Calculated properties

compound; symmetry; system; theory; atomic volume [A^3/atom]; experiment
C6H4S4; #2; under 3 GPa; HSE06+D3; 12.4; C6H4S4 (P-1) at ambient pressure: volume 14.46 Å³/atom (100 K, diffraction)
LaInHgTe3; Cmcm; -; BEEF-vdW; 36.5; -